RPBE predicts that AlB2-type manganese diboride has a volume of 8 Å³ per atom. In experiments on MnB2 (P6/mmm), the volume is 7.93 Å³/atom (diffraction). B3LYP predicts that LiSrBO3 [P2_1/c, no. 14] has a volume of 12 Å³ per atom. In experiments on it, the volume is 11.64 Å³/atom (diffraction). HSE gives Fe2VSn [Fm-3m, no. 225] (remark: in its own antiferromagnetic order) a net magnetic moment of 0.0 μB per atom. HSE06+D3 gives thorium monosilicide [Pnma, no. 62] a volume of 23 Å³ per atom. Experiment gives it a volume of 24.08 Å³/atom (diffraction). optB86b-vdW gives α-bismuth ferrite a spin moment of Fe of 3.45 μB. Experimentally, it has an ordered moment of 3.8 μB (for Fe, approximate). r2SCAN0 predicts that alpha-zirconium has a lattice constant a of 3.259 Å and a lattice constant c of 5.150 Å. In experiments on it, a = 3.23, c = 5.15 Å (α, hcp, phase stable below 840 C). PBE+D3 gives Yb2Ni12P7 [P-6, no. 174] a formation energy of -0.8 eV per atom. r2SCAN+rVV10 gives URu2Si2 [I4/mmm, no. 139] a cohesive energy of 6.61 eV per atom. HSEsol gives KIn(TeO3)2 [Pnma, no. 62] a calculated band gap of 4.0 eV. GGA-PBE predicts that dinickel boride [I4/mcm, no. 140] has a volume of 9 Å³ per atom. As measured, Ni2B (I4/mcm) has a volume of 8.82 Å³/atom (diffraction). SCAN predicts that spessartine (Mn3Al2Si3O12) has a volume of 10 Å³ per atom. Experimentally, it has a volume of 9.79 Å³/atom (261 K, diffraction). GGA-PBE predicts that cubic cadmium selenide [F-43m, no. 216] has an elastic constant C33 of 56.4 GPa, an elastic constant C44 of 21.7 GPa and an elastic constant C66 of 21.7 GPa. vdW-DF2 gives SrHI3O9 [P2_1/c, no. 14] a volume of 16 Å³ per atom. revTPSS gives covellite copper monosulfide [P6_3/mmc, no. 194] a lattice constant a of 3.774 Å and a lattice constant c of 16.274 Å. As measured, CuS (P63/mmc) has a = 3.8, c = 16.36 Å (covellite). HSE06+D3 predicts that brucite magnesium hydroxide [P-3m1, no. 164] has a calculated least direct gap of 6.56 eV. r²SCAN gives Nb4AlC3 [P63/mmc] a volume of 13 Å³ per atom. vdW-DF3-opt2 gives rock-salt potassium iodide a formation energy of -1.5 eV per atom. Experiment gives KI (Fm-3m) a formation enthalpy of -327.9 kJ/mol (298 K). RPBE predicts that Hf2InC MAX phase [P63/mmc] has a formation energy of -0.7 eV per atom. BEEF-vdW gives lutetium nitride [Fm-3m, no. 225] a formation energy of -1.7 eV per atom. When it is measured, the formation enthalpy is -339 kJ/mol (rock salt). vdW-DF-cx predicts that chalcopyrite AgAlSe2 [I-42d] has a volume of 24 Å³ per atom. As measured, it has a volume of 23.83 Å³/atom (diffraction). B3LYP predicts that γ′-Ni3Al [Pm-3m] has a net magnetic moment of 0.3 μB per atom. As measured, it has a saturation moment per atom of 0.0563 μB (magnetization measurement). r2SCAN0 predicts that L12 ScRh3 has a net magnetic moment of 0.0 μB per atom. HSEsol predicts that CaSnSiO5 [C2/c] has a volume of 12 Å³ per atom. As measured, it has a volume of 12.16 Å³/atom (diffraction). HSE gives CdCl2 [R-3m] a calculated band gap of 5.1 eV. Experimentally, it has a band gap of 6.4 eV (single crystal, near-normal-incidence reflectance). optB86b-vdW gives europium(III) fluoride [Pnma, no. 62] a lattice constant a of 6.651 Å, a lattice constant b of 7.041 Å and a lattice constant c of 4.379 Å. Measurements on it find a = 6.623, b = 7.018, c = 4.396 Å (293 K, X-ray diffraction, on the paper's own axes). r2SCAN+U predicts that distorted inverse spinel lithium copper vanadate has a spin moment of Cu of 0.71 μB. When LiCuVO4 (Imma) is measured, the ordered moment is 0.31 μB (orthorhombically distorted inverse spinel, single crystal, for Cu, elastic neutron diffraction). PET-OMATPES (a learned potential that was trained on r2SCAN), at its own relaxed structure and not DFT's gives magnesite (magnesium carbonate) a formation energy of -2.2 eV per atom. Experiment gives it a formation enthalpy of -1096 kJ/mol (298 K). revTPSS gives galena (lead(II) sulfide) a volume of 27 Å³ per atom. Experimentally, it has a volume of 25.86 Å³/atom (120 K, diffraction). CAM-B3LYP predicts that NaH3Se2O6 [P21/c] (on the r2SCAN structure) has a calculated band gap of 9.0 eV. As measured, it has an optical gap of 4.95 eV (α, single crystal, 293 K, optical absorption edge). optB86b-vdW predicts that La3CuO2S3 [Pnma, no. 62] has a calculated band gap of 1.0 eV. vdW-DF3-opt2 gives rock-salt CoO [Fm-3m] a volume of 9 Å³ per atom. In the lab, it shows a volume of 9.71 Å³/atom (diffraction). r2SCANh predicts that rhombohedral bismuth(III) selenide has a Debye temperature of 150 K. Measurements on it find a Debye temperature of 182 K (calorimetric, low-temperature specific heat).